First-principles data

According to r2SCAN+D3(BJ), a neutral N vacancy in GaAlNAs [P3m1] (36-atom cell) has a density of states within about 0.4 eV of the Fermi level of 0.189 states/eV per atom.

At the rigid-ion Morse (force field) level, GeSn2SiO8 [P2/m] shows a shear modulus (Hill average) of 129.2 GPa, a Young's modulus (Hill average) of 331.1 GPa, a highest zone-centre vibration of the computed cell of 927.7 cm⁻¹ and an energy of mixing from GeSi3O8 and GeSn3O8 in the P2/m structure of 34.18 meV/atom.

According to r²SCAN, Re2CrMoO12 [I4/mmm] has a density of states within about 0.4 eV of the Fermi level of 0.232 states/eV per atom.

Measurements on In2O3 (R-3c) find a volume of 12.61 Å³/atom (diffraction). According to GGA-PBE, corundum-type In₂O₃ [No. 167] has a volume of 13.2 Å³ per atom.

According to GGA-PBE, the (010) surface of marcasite FeTe2 [Pnnm] (15.6 Å film) (remark: doubtful) has a mean distance to the nearest neighbour of 2.517 Å, a distance between the film's outermost nuclei of 14.44 Å and a shortest distance between two atoms of 2.427 Å.

At the GGA-PBE level, GeN₄SiZn₂ [No. 7] shows a hole mass (harmonic mean over directions) of 0.698 m_e.

According to GGA-PBEsol, a neutral nitrogen monovacancy in MoN₂Ta [No. 164] (cell size N_atoms = 36) has a density of states within about 0.4 eV of the Fermi level of 0.392 states/eV per atom.

At the LDA level, As₂Ga₃N [No. 156] shows a lattice constant a of 3.711 Å and a lattice constant c of 9.185 Å.

According to GGA-PBEsol, the (11-20) surface of YAlN2 [P3m1] (8.6 Å film) has an electron affinity of 2.06 eV.

At the GGA-PBEsol level, the F₄K₂Pd(001) surface [No. 139] (6.4-Å-thick slab) (remark: doubtful) shows a density of states within about 0.2 eV of the Fermi level of 0.225 states/eV per atom.

At the GGA-PBEsol level, a neutral gallium monovacancy (site 2 of 3) in AlGa₃In₂P₆ [No. 156] (cell size N_atoms = 36) shows a mean outward shift of the defect site's first shell of neighbours of -0.082 Å and a largest shift of a host atom of 0.203 Å.

According to GGA-PBEsol, boron replacing carbon (site 4 of 4) in C₄MoSi₃ [No. 156] (sublattice concentration 1/16) has a substitution energy of 1.57 eV.

Experiment gives Cl2Cu (C2/m) an ordered moment of 0.5 μB (monoclinic layered, for Cu, 2 K, neutron powder diffraction). At the r2SCAN+rVV10 level, tolbachite (Cl₂Cu) [No. 12] shows a largest spin moment on one atom of 0.551 μB.

According to GGA-PBEsol, F₈Mg₃Ni [No. 10] has a lattice constant a of 4.626 Å, a lattice constant b of 3.060 Å, a lattice constant c of 9.252 Å and a β of the conventional cell of 90.22 °.

At the GGA-PBEsol level, a neutral sulfur monovacancy in HP3-S₂Si (cell size N_atoms = 24) shows a mean outward shift of the defect site's first shell of neighbours of -0.335 Å and a largest shift of a host atom of 0.501 Å.

At the PET-MAD-S 1.6 (machine-learned potential) level, N₂ScY [No. 59] shows a volume of 13.0 Å³ per atom.